| Crystal | Space group | System | Functional | Remark | Result | experiment |
|---|---|---|---|---|---|---|
| monoclinic SrPSe3 | P21/c, #14 | Te atom occupying a Se lattice site (site 2 of 3), 1 in every 24 substituted | r2SCAN | - | calculated maximum gap around the Fermi energy 2.537 eV; calculated energy gap between occupied and unoccupied states 2.537 eV | - |
| Ga5P4Sb | I-4 | - | r2SCAN | - | calculated maximum gap around the Fermi energy 1.643 eV; calculated energy gap between occupied and unoccupied states 1.643 eV | - |
| tetragonal MgHgTe2 | I-42d, #122 | Ag atom occupying a Mg lattice site, 25% Ag doping | HSE06 | - | calculated maximum gap around the Fermi energy 1.168 eV; calculated energy gap between occupied and unoccupied states 0.000 eV | - |
| orthorhombic NaNpCO5 | Pmn21, #31 | neutral O vacancy (site 1 of 4), 32 atoms per supercell | r²SCAN0 | doubtful | calculated maximum gap around the Fermi energy 4.901 eV | - |
| K2CN2 | C2/m | - | HSE06 | - | calculated maximum gap around the Fermi energy 4.459 eV; calculated energy gap between occupied and unoccupied states 4.459 eV | - |
| orthorhombic Al7As4Sb3 | Imm2, #44 | - | HSE06 | - | calculated maximum gap around the Fermi energy 1.415 eV; calculated energy gap between occupied and unoccupied states 1.415 eV | Al7As4Sb3 (alloy, F-43m): band gap 1.64 eV (film, photocurrent spectrum) |
| tetragonal BeCdSn2As4 | I-42m, #121 | Li atom occupying a Be lattice site, 1 in every 5 substituted | r2SCAN | - | calculated maximum gap around the Fermi energy 0.260 eV; calculated energy gap between occupied and unoccupied states 0.000 eV | - |
| orthorhombic SrSnO3 | Imma, #74 | Si atom occupying an O lattice site (3-fold site), 1 in every 18 substituted | HSE06 | - | calculated maximum gap around the Fermi energy 1.329 eV; calculated energy gap between occupied and unoccupied states 0.903 eV | undoped SrSnO3 (Pnma): band gap 3.93 eV |
| monoclinic Pb4SnSTe4 | Cm, #8 | As atom occupying a Te lattice site (site 4 of 4), 1 in every 12 substituted | rVV10 | - | calculated maximum gap around the Fermi energy 0.430 eV; calculated energy gap between occupied and unoccupied states 0.000 eV | - |
| AgHg2TlS4 | I-42m | Cd substituting for Ag, 1 in 4 | HSE06 | - | calculated maximum gap around the Fermi energy 0.343 eV; calculated energy gap between occupied and unoccupied states 0.000 eV | - |
| monoclinic K2YSbS4 | P2/m, #10 | - | DD-r²SCANH | - | calculated maximum gap around the Fermi energy 2.607 eV; calculated energy gap between occupied and unoccupied states 2.607 eV | - |
| tetragonal KFeO2 | I-42d, #122 | Mn atom occupying a Fe lattice site, 1 in every 8 substituted | evGW@r²SCAN | - | calculated maximum gap around the Fermi energy 4.443 eV; calculated energy gap between occupied and unoccupied states 4.443 eV | - |